## Sc4MgCu4Zn in P4/m, no. 83, (100) surface
DFT-r2SCAN results
surface energy: 1.46 J/m²

## Ni26IrPt4AuGe30BSb in Pm, no. 6
DFT-r2SCAN results
density: 9.34 g/cm³
energy above competing phases: 42 meV/atom
cohesive energy: 4.62 eV/atom
states at Fermi level: 0.29 per eV per atom

## Zn5In2Sn5N12 in Cm, no. 8
r²SCAN+rVV10 results
net moment: 0.00 μB per atom

## BaSr2As2S6 in Cc, no. 9
DFT-HSE06 results
theoretical least direct gap: 3.06 eV

## BeAl2SnAs4 in I-4, no. 82
r²SCAN+rVV10 results
energy of formation: -0.42 eV per atom

## Ba2IrNbO6 in P6_3/mmc, no. 194
DFT-HSE06 results
theoretical band gap: 2.53 eV

## ZnInO(PO4) in Pnnm, no. 58
a hybrid's calculation of manganese's light (HSE06 ΔSCF on r²SCAN+U's structure, scaled to measurement) results
energy of Mn²⁺'s emission: 1.73 eV

## Ag3Fe3Ga2Se8 in P-4, no. 81
DFT-r2SCAN results
bulk modulus: 59 GPa

## Li12Zr4Nb4Te7SeO48 in P1, no. 1
r²SCANh results
net moment: 0.00 μB per atom

## Hf4ZnC2Bi2 in R3m, no. 160
DFT-r2SCAN results
bulk modulus: 63 GPa

## sodium indate in R-3m, no. 166
DD-r²SCANH with spin-orbit coupling results
theoretical band gap: 5.00 eV
experimental value: band gap = 3.9 eV (powder)

## Bi2CoIrSe2 in P2_1, no. 4
r²SCAN+rVV10 results
bulk modulus: 110 GPa

## HgAl2S4 in Fd-3m
r²SCAN+rVV10 results
binding energy of a hydrogen-like donor: 14.0 meV
orbital radius of a hydrogen-like donor: 39.5 Å
static permittivity that screens a point charge: 13.0

## Ba4As2Te in I-42d, no. 122, neutral tellurium vacancy, under tellurium-rich conditions
r²SCAN+rVV10 results
defect formation energy: 4.57 eV

## Tb3AlBr3 in Pm-3m, (100) surface
DFT-r2SCAN results
remark: on the Tb2AlBr side of (100), nearest to Al
energy of H2's fragments side by side in r2SCAN: -0.95 eV

## epsilon-indium monoselenide in P-6m2, no. 187
rev-vdW-DF2 results
net moment: 0.00 μB per atom

## Be13C5N2 in P4/mmm, no. 123, neutral nitrogen vacancy
DFT-r2SCAN results
change of the net moment by a vacancy: 1 μB

## Zr2Cu3 in I4/mmm, (112) surface
DFT-r2SCAN results
remark: perhaps lowered by a distortion
surface energy: 1.76 J/m²

## MgZnMo4O8 in F-43m, no. 216
r²SCAN+U results
largest atomic moment: 1.74 μB
magnetisation: 0.00 T
lead of parallel spins over the best other order: -221 meV per magnetic atom

## BiZnReO7 in P-3
r²SCAN+rVV10 results
net moment: 0.00 μB per atom

## LaMn3Ti4O12 in Im-3, no. 204
DFT-r2SCAN results
bulk modulus: 211 GPa

## molybdenum(III) oxide in Ia-3, no. 206, (111) surface, on: cation, u: Mo 1
r²SCAN+U with 1 eV on Mo results
adsorption energy of CO on a metal or metalloid ion: -1.60 eV
adsorption energy of H2O on a metal or metalloid ion: -1.07 eV
adsorption energy of CO on a metal or metalloid ion less that of H2O: -0.52 eV

## ZrV17B36 in P6/mmm
DFT-PBEsol results
shear modulus: 251 GPa
Young's modulus: 587 GPa

## DySF in P4/nmm
DFT-r2SCAN results
density: 7.37 g/cm³
energy above competing phases: -23 meV/atom
experimental value: density = 7.31 g/cm³ (tetragonal PbFCl type, X-ray density)

## GeSi3 in I-42d
HSE06+D3 results
volume: 20.1 Å³ per atom

## K2Ca7 in P-3m1
r²SCAN+rVV10 results
energy of formation: 0.04 eV per atom

## Li2VF6 in Pnma, no. 62, (110) surface
HSE06, as a correction to r²SCAN+rVV10 results
ionisation energy by HSE06: 9.22 eV
electron affinity by HSE06 at the most stable face: 5.78 eV

## SrPbTe2 in I4_1/amd, no. 141, (105) surface
r²SCAN+rVV10 results
surface energy: 0.48 J/m²

## Ca2Mo3O8 in P-1, no. 2
r²SCAN+U+rVV10 results
density: 4.77 g/cm³
energy above competing phases: 59 meV/atom

## BaTh2N3 in P-3m1, no. 164, NSP calculation
DFT-r2SCAN results
theoretical band gap: 0.00 eV

## Na15CuSi16O16N16 in P1, no. 1
DFT-r2SCAN results
energy above competing phases: 26 meV/atom

## GeIrSe in P2_1/c, no. 14
DFT-r2SCAN results
shear modulus: 90 GPa
Young's modulus: 224 GPa